Simulation summary

NbVO5 (niobium vanadium oxide) (P4/nmm), 9 GPa by DFT-PBEsol → lowest optical-branch frequency at the BZ center (negative for an imaginary mode) -118.1 cm-1
GaVO4 (gallium vanadium oxide) (I-4) by BLYP → CBM effective mass 1.44 m_0
Nb-Ir-Ti-Al compound NbIrTiAl (F-43m) by MS2 (remark: not the ground state) → magnetization M 0.7 Bohr magnetons per atom
Ta-Ni compound TaNi5 (F-43m), -1.2% [111] uniaxial strain by DFT-PBEsol (remark: without LO-TO splitting) → highest-frequency Γ mode without LO–TO splitting 472 cm-1
Ba2SbZnN (P4/mmm) by SevenNet-l3i5 (machine-learned potential) (remark: without LO-TO splitting) → highest-frequency Γ mode without LO–TO splitting 300 cm-1
TaNiSi (F-43m), -1% biaxial strain in the (001) plane by DFT (r2SCAN) → lowest optical-branch frequency at the BZ center (negative for an imaginary mode) 236.3 cm-1
LaOsSi3 (lanthanum osmium silicide) (I4mm), under biaxial strain of -1% in the (001) plane by DFT (r2SCAN) → lattice strain perpendicular to the (001) planes 0.726 %
In3GaAlSb5 (indium gallium aluminum antimonide) (R3m) by hybrid DFT (HSE06) → CBM effective mass 0.03 m_0
Al2In4AsSb5 (P3m1) by PET-OMat-S (machine-learned potential) (remark: without LO-TO splitting) → highest-frequency Γ mode without LO–TO splitting 303 cm-1
NbCd3 (Pm-3m) by DFT (r2SCAN) → volume per atom 19 Å³/atom; vs experimental value: volume 18.72 Å³/atom (diffraction)
YAlO3 (yttrium aluminum oxide) (R-3c), under biaxial strain of +2.4% in the (0001) plane by DFT (r2SCAN) (remark: without LO-TO splitting) → highest-frequency Γ mode without LO–TO splitting 738 cm-1
Ir-Cu compound IrCu (R-3m) by MACE-MPA-0 (machine-learned potential) → lowest optical-branch frequency at the BZ center (negative for an imaginary mode) 109.6 cm-1
PdTe (Cmcm) by DFT-PBEsol → density of electronic states g(E) within roughly 0.2 eV on either side of the Fermi level 0.417 states/eV per atom, average band velocity magnitude at EF 5.777 10⁵ m/s, direction-averaged ωp 4.674 eV, direction-averaged resistivity scaling figure of merit (ρ0λ) 16.45 10⁻¹⁶ Ω m²
K2AgRhF6 (potassium silver rhodium fluoride) (Fm-3m) by PET-MAD-S 1.6 (machine-learned potential) → formation energy per atom -2.2 eV per atom
LiS8 (lithium sulfide) (C2) by DFT-PBEsol → volume per atom 20 Å³/atom
MgSnAs2 (magnesium tin arsenide) (Pna2_1) by r²SCAN+D3(BJ) (remark: doubtful) → mean clamped-ion dielectric constant 9.267, direction-averaged n(0) 3.044